Simulation summary

Within DFT (LDA), RuCoGa$_{2}$ (space group Fm$\bar{3}$m, No. 225) is found to have a bulk modulus B$_{0}$ of 219 GPa.
K2PbSiTe4 (space group C2/m) (+1.5% biaxial strain in the (001) plane) was studied in DFT-PBE, where its unit-cell parameter a equals 17.09 Å, its lattice parameter b equals 4.279 Å, its cell parameter along the c axis equals 7.810 Å, its ρ$_{calc}$ equals 4.892 g/cm3, its mean nearest-neighbour distance equals 3.057 Å and its minimum first-shell coordination distance d$_{min}$ of Te equals 2.784 Å.
Within optB88-vdW, La$_{2}$GeSiO$_{7}$ (space group Cm, No. 8) (on the lattice of In2GeSiO7) is found to have an effective mass of electrons of 0.70 m_0.
MoCoSi4 (space group R-3m) (at 1.5 GPa) was studied in DFT (r2SCAN), where its unit-cell parameter a equals 3.615 Å, its cell parameter along the c axis equals 22.19 Å, its ρ$_{calc}$ equals 5.300 g/cm3, its mean nearest-neighbour distance equals 2.298 Å and its average distance from the Mo site to its 8 nearest neighbors equals 2.613 Å.
Au$_{5}$CuSn$_{6}$ (space group P$\bar{3}$m1, No. 164) was studied in DFT-PBE, where its formation energy from the elements equals -0.18 eV per atom.
ZrSi4C5 (space group P3m1) was studied in DFT-PBEsol, where its ρ$_{calc}$ equals 3.835 g/cm3, its mean nearest-neighbour distance equals 1.920 Å, its unit-cell parameter a equals 3.154 Å, its cell parameter along the c axis equals 13.25 Å and its average distance from the Zr site to its 4 nearest neighbors equals 2.123 Å.
PbSi$_{5}$C$_{3}$Ge$_{3}$ (space group Cm, No. 8) was studied in DFT (r2SCAN), where its average distance from the Pb site to its 4 nearest neighbors equals 2.777 Å.
RbTlF$_{4}$ (space group P4/mbm, No. 127) was studied in DFT-PBE, where its effective mass of electrons equals 0.58 m_0.
Within DFT (r2SCAN), Be5Hf (space group P6/mmm) is found to have a density of electronic states g(E) within roughly 0.2 eV on either side of the Fermi level of 0.213 states/eV per atom.
Within DFT-PBEsol, K$_{4}$InTaCl$_{12}$ (space group R$\bar{3}$m, No. 166) (-1.5% biaxial strain in the (0001) plane) is found to have a (0001) out-of-plane strain of 0.992 %.
CuCl$_{2}$ (space group P$\bar{3}$m1, No. 164) was studied in r²SCAN+D3(BJ) (remark: doubtful: it includes the strain energy of another functional's geometry), where its energy difference ΔE with respect to the P4/mmm phase equals -227.3 meV atom⁻¹.
Within TPSS, Hf$_{3}$MoN$_{4}$ (space group Imm2, No. 44) (on the lattice of Hf3ZrN4) is found to have a theoretical energy gap of 0.00 eV.
PdCoOS (space group R3m, No. 160) was studied in DFT-PBE, where its Fermi velocity averaged over the Fermi surface equals 2.935 10⁵ m/s.
AgLiCl$_{2}$ (space group R$\bar{3}$m, No. 166) was studied in DFT-PBEsol, where its lowest zone-centre optic mode frequency (negative when imaginary) equals 82.08 cm-1.
Within DFT-PBE, Ti$_{2}$PbSi (space group Pmn2$_{1}$, No. 31) (on the lattice of Zr2PbSi) is found to have a mean nearest-neighbour distance of 2.672 Å and an average distance from the Ti site to the atoms in its nearest-neighbour shell of 2.790 Å.
Mn$_{2}$CoNi (space group Pmmm, No. 47) (+2% biaxial strain in the (001) plane) was studied in AM05, where its theoretical energy gap equals 0.00 eV.
rhombohedral LaAlO$_{3}$ (space group R$\bar{3}$c, No. 167) (+1.6% biaxial strain in the (0001) plane) was studied in RPBE, where its theoretical E$_{g}$^dir equals 4.099 eV. Experiment gives unstrained LaAlO3 (R-3c) a band gap of 5.6 eV (single crystal, optical measurement).
wurtzite MgTe (space group P6$_{3}$mc, No. 186) (+1% biaxial strain in the (0001) plane, other dimensions held) was studied in DFT-PBE, where its effective mass of electrons equals 0.17 m_0.
TlAlZr2O6 (space group Amm2) was studied in MACE-MPA-0 (machine-learned potential), where its formation energy from the elements equals -2.73 eV per atom.
Na$_{2}$LiS$_{3}$ (space group Amm2, No. 38) was studied in SCAN (remark: doubtful: it includes the strain energy of another functional's geometry), where its formation energy from the elements equals -1.01 eV per atom.
Within DFT-PBEsol, PtInGa (space group F$\bar{4}$3m, No. 216) is found to have a volume of 19.6 Å^3/atom.
Within HSE06+D3(BJ), Sc$_{3}$AlN$_{4}$ (space group R$\bar{3}$m, No. 166) is found to have a theoretical energy gap of 1.24 eV.
Within DFT-PBEsol, MgZnSe$_{2}$ (space group P3m1, No. 156) is found to have a hole effective mass m$_{h}$* harmonically averaged over directions of 0.337 m_0.
Within DFT (r2SCAN), Ni$_{2}$HfTiO$_{6}$ (space group R3, No. 146) (+0.8% biaxial strain in the (0001) plane) is found to have a volume of 10.7 Å^3/atom.
Within r²SCAN+rVV10, aragonite-type PbCO$_{3}$ (+2% biaxial strain in the (001) plane) is found to have a hole effective mass m$_{h}$* harmonically averaged over directions of 1.474 m_0, a strain energy of 2.172 meV atom⁻¹ and an avg. in-plane stress (+ = tension) of 1.461 GPa.
RuCu$_{9}$Al$_{2}$ (space group P$\bar{3}$m1, No. 164) (at 7.5 GPa) was studied in DFT (r2SCAN), where its density of electronic states g(E) within roughly 0.4 eV on either side of the Fermi level equals 0.439 states/eV per atom.
Within DFT-PBE, InGaAsSb (space group Pmm2, No. 25) (at 3 GPa) is found to have a unit-cell parameter a of 4.274 Å, a lattice parameter b of 4.310 Å, a cell parameter along the c axis of 6.103 Å, a ρ$_{calc}$ of 5.631 g/cm3, a mean nearest-neighbour distance of 2.575 Å and a minimum first-shell coordination distance d$_{min}$ of Ga of 2.519 Å.
Within DFT-PBEsol, TaNbMoP$_{3}$ (space group Amm2, No. 38) is found to have a formation energy from the elements of -0.96 eV per atom.
Within MACE-MPA-0 (machine-learned potential), TiVO$_{4}$ (space group I$\bar{4}$m2, No. 119) is found to have an elastic stiffness c11 of 193.1 GPa, an elastic stiffness c12 of 224.2 GPa, an elastic stiffness c13 of 133.6 GPa, an elastic stiffness c33 of 183.7 GPa and an elastic stiffness c44 of 9.75 GPa.
Within DFT-PBE, LiSiNO (space group Pca2$_{1}$, No. 29) (-3.6% uniaxial strain along [010]) is found to have a volume of 9.8 Å^3/atom.
NaLaTi$_{2}$O$_{6}$ (space group Pmm2, No. 25) was studied in DFT (LDA), where its volume equals 11.3 Å^3/atom.
Within DFT-PBEsol, Ti$_{3}$Nb$_{2}$N$_{5}$ (space group R$\bar{3}$m, No. 166) is found to have a density of electronic states g(E) within roughly 0.2 eV on either side of the Fermi level of 0.401 states/eV per atom.